Calculated properties

crystal; space group; system; functional; remark; result; lab value
MgCdSe2; Pna21; -; HSE06; -; net spin moment 0.00 μB/atom; -
Ca2ZnN2; I4/mmm; -; r2SCAN; -; atomic volume 15.9 Å^3/atom; volume 16.26 Å³/atom (diffraction)
NaHg7; No. 225; -; isotropic Eliashberg theory in r2SCAN; -; T_c (isotropic Migdal–Eliashberg) 1.9 K; -
Sc3Ni4Ge2Si2; No. 71; -; r2SCAN, quasi-harmonic to first order; -; "r2SCAN-calculated average linear thermal expansivity at T = 300 K 10.4 ppm/K; mean linear CTE (300–1000 K, r2SCAN) 11.2 ppm/K; Grüneisen γ (300 K, r²SCAN) 1.68; α_V B_T (300 K, r²SCAN) 4.38 MPa/K"; -
CdAlSbS; No. 29; gap: G0W0, wavelength: 589, thickness: 30; G0W0@r2SCAN; -; "calculated G0W0 band gap used for the scissor correction of the spectrum 2.09 eV; calculated G₀W₀ gap 2.09 eV"; -
Cr3Rh7; Amm2; -; r2SCAN; the magnetic order is undecided; net spin moment 0.13 μB/atom; -
Ba2Pd7; No. 166; -; r2SCAN; -; net spin moment 0.00 μB/atom; -
KCrV2O7; No. 13; -; Boltzmann equation in r2SCAN+U; -; "relative contribution of phonon coherences to the lattice thermal conductivity at 300 K (BTE, r2SCAN+U) 10.15 %; r2SCAN+U average phonon linewidth-to-frequency ratio at 300 K 1.8 %"; -
Sc5ZrCo4; No. 123; -; r2SCAN, with independent particles; -; "k_film(193 nm) 2.01; n (film, λ = 193 nm) 1.02; film thickness required to reach an optical density of 3 at 193 nm 56 nm"; -
Li2NiO2; No. 164; -; Boltzmann equation in r2SCAN+U; without scattering by spins; "κ_lat anisotropy ratio (max/min) at 300 K from BTE calculations using r2SCAN with a Hubbard U correction 1.48; lattice thermal conductivity along the least conductive direction at 300 K (BTE, r2SCAN+U) 9.46 W m⁻¹ K⁻¹; average lattice thermal conductivity at 300 K (r2SCAN+U) 12.46 W m⁻¹ K⁻¹"; -
Sc2S3; Fddd; (010) surface; r2SCAN; -; ionization potential 5.83 eV; -
InNb3O9; No. 9; -; DD-r2SCANH with spin-orbit coupling; -; energy by which the lowest direct gap exceeds the band gap with the DD-r2SCANH functional 0.00 eV; -
BaCaGe; No. 62; -; r2SCAN; -; "r2SCAN-BTE κ_l ∥ a at 300 K 1.22 W m⁻¹ K⁻¹; lattice thermal conductivity along the b axis at 300 K (BTE, r2SCAN) 1.49 W m⁻¹ K⁻¹; κ_ph ∥ c (300 K, BTE, r2SCAN) 1.31 W m⁻¹ K⁻¹; mean free path above which phonons carry half of the heat at 300 K (Boltzmann transport, r²SCAN) 30.3 nm; directionally averaged lattice thermal conductivity κ_l at 300 K for a monoisotopic composition (Peierls–Boltzmann equation, r2SCAN) 1.35 W m⁻¹ K⁻¹; relative weight of four-phonon processes in the scattering of heat-conducting phonons at 300 K (r2SCAN Boltzmann transport) 7.6 %"; -
Cr8Tc; No. 148; -; r2SCAN; -; "calculated density 7.36 g/cc; ΔE vs. competing phases 37 meV per atom; cohesive energy 3.76 eV atom⁻¹; density of states at the Fermi level 0.42 per eV per atom"; -
NbO2I; Pnma; (100) surface; r2SCAN+D4; -; ionization potential 5.93 eV; -
Sc4C3; I-43d; -; r2SCAN, Reuss's bound at 300 K; -; r2SCAN-calculated K_Reuss at 300 K 113.0 GPa; bulk modulus 157 GPa